Simulation summary

HSE run on ordered Sn0.25Ge0.125Si0.625 (space group Ima2) (remark: doubtful) finished: calculated electronic band gap = 0.59 eV
GW (G0W0 from HSE06) run on ZnPb3SSe3 (space group Amm2), at 1.5 GPa finished: calculated electronic band gap = 0.82 eV
HSE run on Pt2Fe2Zr4SbAs3 (space group C2), (100)-plane biaxial strain: -1.5% finished: calculated electronic band gap = 1.55 eV
GGA-PBEsol run on GaMnGe (space group P4/nmm), +2% biaxial strain in (001), no Poisson relaxation finished: calculated electronic band gap = 0.00 eV
HSE run on Pb2CaO5 (space group P-1) finished: calculated electronic band gap = 1.53 eV
GGA-PBEsol run on Ba5V5O14 (space group P-3m1) finished: calculated electronic band gap = 0.00 eV
r²SCAN+D3(BJ) run on C12H9NOS2 (space group P21/c), at 1 GPa (remark: doubtful: the cell isn't fully relaxed) finished: calculated electronic band gap = 2.69 eV
r²SCAN run on Pb3Zn3S2Se4 (space group P-3m1) finished: calculated electronic band gap = 0.00 eV
HSE06+D3(BJ) run on C18H10Cl2O2S2 (space group P-1), at 1.5 GPa finished: calculated electronic band gap = 1.90 eV [experiment: C18H10Cl2O2S2 (P-1) at ambient pressure: optical gap 2.08 eV (295 K, optical spectroscopy)]
r²SCAN run on Cd2SnCaO4 (space group Aem2) finished: calculated electronic band gap = 0.45 eV
HSE run on PbNi4Ca4 (space group C2/m) finished: calculated electronic band gap = 0.00 eV
GGA-PBEsol run on YbSbO4 (space group I41/amd) (remark: 4f levels left out) finished: calculated electronic band gap = 2.15 eV
GW (G0W0 from PBE) run on H2TeAsF5 (space group P21) (remark: doubtful: the cells may differ in a second way, such as a distortion that only some of them made, so their differences needn't come from the stated change) finished: calculated electronic band gap = 6.12 eV
r²SCAN+SOC run on BiSnY4S2 (space group P2/m) finished: calculated electronic band gap = 0.00 eV
HSE run on Pd2P (space group Cmc21) finished: calculated electronic band gap = 0.00 eV
HSE run on tetragonal strontium molybdate, at 12 GPa finished: calculated electronic band gap = 5.36 eV
HLE17 run on PtHf3S6Se2 (space group P3m1) finished: calculated electronic band gap = 0.70 eV
GGA-PBEsol run on zinc-blende magnesium selenide, applied [001]–[110] shear of +3.38% finished: calculated electronic band gap = 2.41 eV [experiment: unstrained MgSe (zinc blende, F-43m): band gap 4.05 eV (300 K)]
rev-vdW-DF2 run on TiTeSe2 (space group Pm), +3.6% uniaxial strain along [100], other dimensions held finished: calculated electronic band gap = 0.00 eV
GGA-PBEsol run on VSnPtTe6 (space group Cm) finished: calculated electronic band gap = 0.00 eV
HSE run on AlB2-type yttrium disilicide, ε_[0001] = -2%, uniaxial finished: calculated electronic band gap = 0.00 eV [experiment: unstrained YSi2 (phase not stated): band gap 0 eV (metallic, no gap)]
GGA-PBEsol run on SnCdF6 (space group R-3) finished: calculated electronic band gap = 3.93 eV
DD-RSH-CAM run on C9H8ClNO3 (space group P-1), at 1.5 GPa finished: calculated electronic band gap = 5.95 eV
rSCAN run on Nb2SiC (space group P63/mmc) finished: calculated electronic band gap = 0.00 eV
B3PW91 run on ordered GaTe0.5S0.5 (space group P3m1), P3m1 configuration, 17% heteroatomic pairs finished: calculated electronic band gap = 1.17 eV
r²SCAN run on A15 PtV3 (space group Pm-3n), [111] axis strained by -3%, remaining dimensions unchanged finished: calculated electronic band gap = 0.00 eV [experiment: unstrained PtV3 (A15, Pm-3n): band gap 0 eV (a metal, no gap)]
M06-SX run on Ba2IrAu (space group R3m) finished: calculated electronic band gap = 0.00 eV
HSE run on Cr2Ti2HfN5 (space group R3m), R3m configuration, 30% heteroatomic pairs (remark: not the ground state) finished: calculated electronic band gap = 0.00 eV
HSE run on Ni2ZnBr6 (space group P-31m), cell parameters taken from CdNi2Br6 finished: calculated electronic band gap = 3.55 eV
ωB97X run on C6H6Ga2F2O4 (space group P-1) finished: calculated electronic band gap = 9.53 eV
r²SCAN run on Cr4Al11 (space group P-1), at 12 GPa finished: calculated electronic band gap = 0.00 eV
GW (G0W0 from HSE06) run on rock-salt YN (space group Fm-3m), +1.5% uniaxial strain along [001], other dimensions held finished: calculated electronic band gap = 1.14 eV [experiment: unstrained YN (Fm-3m): band gap 1.5 eV]